Computed values

- ScInCd2Al2O8 (Pm): DFT-PBE effective mass of electrons 0.30 m0
- MgTe(001) slab (Fm-3m), 17.9 Å thick: DFT-PBE computed energy gap 0.57 eV; vs experimental value: bulk MgTe (F-43m): band gap 3.67 eV (2 K)
- Ge3Si (P63mc), neutral Si-on-Ge antisite (next to 1 Ge and 3 Si), 32-atom cell: DFT (LDA) average nearest-neighbor outward relaxation at the defect site -0.031 angstrom, displacement d_max of the most displaced host atom 0.038 angstrom
- CrTaO4 (I41md), (110) surface, 7.0 Å film: DFT-PBEsol ionization energy 6.02 eV
- LaPd2Sb2 (P4/nmm), neutral Sb vacancy (V_Sb) (4-fold site), pure-element reservoirs, 30-atom supercell: PET-MAD-S 1.6 (machine-learned potential) formation energy 1.16 eV
- BiSb5Te9 (Cm), sheet, 1 layer: PBE+D3(BJ) ⟨d_NN⟩ 3.023 angstrom, geometric thickness (center to center of the outermost atoms) 7.496 angstrom, unit cell dimension a 4.252 angstrom, b 22.14 angstrom
- BaSr3Pb4 (Cm): PET-OMat-S (machine-learned potential) modulus of rigidity (Hill average) 13.18 GPa, VRH Young's modulus 33.97 GPa, Γ-point frequency of the computational cell's topmost phonon branch 107.4 cm^-1, formation energy referenced to the Cmcm phases of BaPb and SrPb 8.613 meV atom⁻¹, Poisson's ratio (Hill) 0.289, polycrystalline longitudinal elastic wave velocity v_l 2.603 km/s
- SiSn (Pmm2), (100) surface, 14.9 Å film, hydrogen-capped: DFT-r2SCAN computed E_g^dir 0.945 eV
- Heusler Ni2MnSn (Fm-3m), (110) surface, 8.4 Å film: DFT-PBEsol electron work function 4.50 eV
- ZrTi2N3 (P-3m1), (10-10) surface, 10.6 Å film: PW91 electron work function 3.51 eV
- Sn2S3Se (P3m1), neutral S-on-Se antisite (site 1 of 2), 36-atom cell, from the pure elements: PBE+D3(BJ) formation energy -0.31 eV
- Ba3CdInSb4 (Cm): SevenNet-0 (machine-learned potential) E_form -0.81 eV per atom
- Sc5InN6(100) slab (C2/m), 6.8 Å thick: DFT-HSE06 ionization energy 4.29 eV
- CoRu2Si6 (Immm): DFT-PBEsol density of electronic states g(E) within roughly 0.4 eV on either side of the Fermi level 0.338 states/eV per atom
- Cu3Au-type Ag3Au: DFT-PBEsol density of electronic states g(E) within roughly 0.4 eV on either side of the Fermi level 0.269 states/eV per atom, modulus of rigidity (Hill average) 35.68 GPa, VRH Young's modulus 98.23 GPa, alloy formation energy referenced to the Fm-3m phases of silver and gold -45.74 meV atom⁻¹
- R8 Si(10-11) slab, 5.8 Å film with H-terminated surfaces: LAK electron affinity (EA) 3.24 eV
- TiSn3Si4S16 (I-4m2): PBE+D3(BJ) (remark: doubtful: the cell and its end members may not have kept one structure) formation energy referenced to the P-4m2 phases of SnSiS4 and TiSiS4 4.356 meV atom⁻¹
- GaAlNP (P3m1), (11-20) surface, 3.5 Å film: HSE03 electron affinity (EA) 2.85 eV
- Li3La3Si4 (Amm2): DFT-PBEsol density of electronic states g(E) within roughly 0.4 eV on either side of the Fermi level 0.602 states/eV per atom
- fct CoPt(110) slab, 11.3 Å thick: DFT-PBEsol surface energy 2.55 J m-2
- GaAl2As2P(010) slab (Cm), 4.0 Å thick: DFT-PBE ionization energy 5.62 eV
- MgZn4Te5(11-20) slab (R3m), 6.5 Å thick: DFT-r2SCAN electron affinity (EA) 3.49 eV
- ZrSn2S6, 2D form: DFT-r2SCAN unit cell dimension a 3.672 angstrom, b 19.21 angstrom, ⟨d_NN⟩ 2.565 angstrom, geometric thickness (center to center of the outermost atoms) 2.943 angstrom, average distance between S and its 3 nearest neighbours 2.578 angstrom
- B82-Zr2Al (P63/mmc): PET-OMat-S (machine-learned potential) V/N 20.6 Å³/atom
- Al6PAs5 (Pm): mBJ effective mass of electrons 0.35 m0
- Cd4SSeTe2 (R3m), (11-20) surface, 11.0 Å film: DFT-r2SCAN electron affinity (EA) 4.09 eV
- MgNiO2 (R-3m), neutral Mg vacancy (V_Mg), 28-atom host supercell: DFT-PBE net spin magnetisation per cell 12 μB, largest atomic spin magnetic moment 1.527 μB
- ilmenite KSbO3(11-20) slab, 11.0 Å thick: DFT-PBE ⟨d_NN⟩ 2.118 angstrom, film thickness t from the outermost nuclear positions 10.83 angstrom, shortest interatomic contact 1.866 angstrom
- MgZn2S3(010) slab (Cc), 17.2 Å thick: HSE06@PBE computed E_g^dir 3.908 eV
- La5YTa2O14 (C2/m): WC (remark: doubtful: it includes the strain energy of another functional's geometry) formation energy referenced to the Cmcm phases of La3TaO7 and Y3TaO7 23.48 meV atom⁻¹
- rutile MoO2 (P42/mnm), (001) surface, 4.0 Å film: DFT-r2SCAN electron work function 3.21 eV; vs experimental value: MoO2 (monoclinic distorted rutile, P21/c): work function 5.15 eV (VLEED)
- Sb2SeTe2, 2D form: MS2 (remark: doubtful) electron affinity (EA) 4.29 eV